DFT results

| formula | space group | case | theory | remark | average volume per atom [Å³ per atom] | measured |
|---|---|---|---|---|---|---|
| Cl₂PtS₂ | C2/m | +0.8% strain applied along the [010] axis | HSE06+D3 | - | 21.2 | - |
| Al₄Ga | I4/m | - | mBEEF | - | 16.3 | - |
| AgNb₃Ru₄ | I4/mmm | - | DFT-PBEsol | - | 15.3 | - |
| Ag5Sn | P-62m | +1% biaxial strain in the (0001) plane | hybrid DFT (HSE06) | - | 18.8 | - |
| Mg₂SSe | I-42d | - | PET-OMAD-S+D3(BJ) (machine-learned potential) | - | 23.5 | - |
| AgHg₂InSSe₃ | Cm | - | hybrid DFT (HSE06) | - | 28.0 | - |
| GeSi₄Sn | P3m1 | P = 2 GPa | DFT-PBEsol | - | 22.1 | - |
| Si₃Sn | Cm | - | GFN1-xTB (tight binding) | - | 24.1 | - |
| Cd₄Hg₂SeTe₅ | P3m1 | - | MACE-MPA-0 (machine-learned potential) | - | 35.9 | - |
| CdHgTe₂ | Pmn2₁ | P = 1 GPa | PET-OMat-S (machine-learned potential) | - | 35.7 | - |
| OSb₂Sr₄ | I4mm | - | rev-vdW-DF2 | - | 30.3 | - |
| InO₆Rb₃Tl₂ | C2/m | - | MACE-MPA-0 (machine-learned potential) | - | 17.0 | - |
| Cl₂F₂PdRb₂ | Pmm2 | - | DFT-PBEsol | - | 25.3 | - |
| AtCl₂Li₃ | Imm2 | (001) plane strained biaxially by +1.2% | DFT (r2SCAN) | - | 25.0 | - |
| SnZn | P-6m2 | - | DFT-PBEsol | - | 21.5 | - |
| In2SnSe4 | C2/m | - | DFT-PBEsol | - | 26.7 | - |
| Co₂MnPd | P4mm | - | AM05 | - | 12.2 | - |
| CuMoNbTi | F-43m | (001) plane strained biaxially by +0.5% | optB88-vdW | - | 15.8 | - |
| BaO₄Sr | Cmmm | - | DFT (r2SCAN) | - | 15.4 | - |
| Ge₂NbSc₂Ti | P-4m2 | - | LAK | - | 19.3 | - |
| O₆ScY₃ | R-3 | -2% strain applied along the [11-20] axis | DFT (r2SCAN) | - | 14.0 | - |
| AlInN₂ | Pmc2₁ | (010) plane strained biaxially by -1.6% | DFT (r2SCAN) | - | 12.5 | - |
| Ca₃F₃N | Pm-3m | - | DFT (LDA) | - | 14.7 | - |
| BaCaMg | I4mm | +1% biaxial strain in the (110) plane | DFT (r2SCAN) | - | 42.9 | - |
| aluminium orthovanadate | C2/m | - | PET-MAD-S 1.6 (machine-learned potential) | - | 10.6 | - |
| CaO₆Pb₂W | C2/m | - | DFT-PBEsol | - | 14.0 | - |
| Al₂GaV₃Zn₆ | C2/m | P = 8 GPa | hybrid DFT (HSE06) | - | 13.2 | - |
| LaCo2BSi | I4mm | - | PET-OMat-S (machine-learned potential) | - | 15.0 | - |
| MoPdTi | P4/nmm | - | rMS-RPBEl | - | 15.5 | - |
| ScTi₅W₂Zn₄ | I4/mmm | - | r2SCAN+D3(BJ)-ATM | - | 16.0 | - |
| Mn₃O₄Zn | P-43m | - | HISS | not the ground state | 13.1 | - |
| orthorhombic SiS2 | Ibam | - | rVV10 | - | 24.4 | volume 24.96 Å³/atom (diffraction) |